Calculated properties

Q: What does PBE give for La_Sr in PbFCl-type SrFCl (sublattice concentration 1/8) (remark: doubtful)?
A: The net spin moment of the cell is 0.185 μB and the largest spin moment on one atom is 0.085 μB.

Q: What does RPBE give for the (112̄0) surface of CoCu [P6̄m2] (4.9 Å thick)?
A: The density of states within about 0.2 eV of the Fermi level is 1.070 states/eV per atom, the spin polarisation near the Fermi level is -65.66 % and the largest spin moment on one atom is 1.844 μB.

Q: What does PBE+D3(BJ) give for Bi2Sb2Se3Te3 [Pm]?
A: The mean spacing of the layers is 9.784 Å.

Q: What does PBE give for the (101) surface of NiRu [P4/mmm] (12.7 Å thick)?
A: The mean distance to the nearest neighbour is 2.534 Å, the distance between the film's outermost nuclei is 10.54 Å and the shortest distance between two atoms is 2.479 Å.

Q: What does PBE give for SnGe₂SeTe₂ [P3m1]?
A: The elastic constant C13 is 18.99 GPa, the elastic constant C33 is 33.24 GPa, the elastic constant C44 is 23.65 GPa, the Poisson's ratio (Hill average) is 0.223, the longitudinal speed of sound in a polycrystal is 3.209 km/s and the transverse speed of sound in a polycrystal is 1.916 km/s.

In experiments on Ag (Fm-3m), the mean surface energy is 1.12 J/m² (at the melting point).
Task: estimate the MEAM (force field) result for the (0001) surface of 4H hexagonal Ag (4.8 Å thick).
Answer: surface energy 0.82 J/m2

Task: estimate the revPBE result for the (100) surface of Sc3In2AlN6 [C2/m] (14.3 Å film).
Answer: calculated smallest direct gap 0.454 eV

Experiment gives FeTe (P4/nmm) a work function of 4.43 eV (film, 10 layers, (001) face, UPS).
Q: What does LDA give for a sheet of tetragonal FeTe [P4/nmm] (N = 3 layers)?
A: The work function is 4.54 eV.

Q: What does PBE give for the (010) surface of LiZrNbCu [Pmm2] (15.2 Å thick)?
A: The work function is 3.91 eV.

Task: estimate the r2SCAN result for neutral V_Pt (next to 6 Ga and 6 Pt) in Pt₅Ga₃ [Cmmm] (supercell of 32 atoms).
Answer: density of states within about 0.4 eV of the Fermi level 0.306 states/eV per atom

Q: What does PBEsol give for a (100) film of W4Mo (about 13 Å thick ({211} on the underlying cubic axes), with Nb for the outermost W)?
A: The density of states within about 0.2 eV of the Fermi level is 0.692 states/eV per atom.

Q: What does PBEsol give for LaYNb₂O₈ [C2]?
A: The volume is 12.8 Å³/atom.

Task: estimate the PBEsol result for the (10-10) surface of Co2NiSi6 [P-3m1] (9.8 Å film).
Answer: work function 5.02 eV

Q: What does PBE give for AlIn₃O₆ [Cm]?
A: The energy of mixing from In2O3 and Al2O3 in the C2/m structure is 84.77 meV/atom.

In experiments on bulk AlSb (F-43m), the smallest direct gap is 2.22 eV (300 K, optical).
Q: What does GLLB-SC give for the (110) surface of zinc-blende AlSb (13.1 Å thick)?
A: The calculated smallest direct gap is 1.930 eV.

Task: estimate the PBEsol result for a neutral Si-on-C antisite in CSi3 [P-4m2] (32-atom cell).
Answer: mean outward shift of the defect site's first shell of neighbours 0.346 Å and largest shift of a host atom 0.348 Å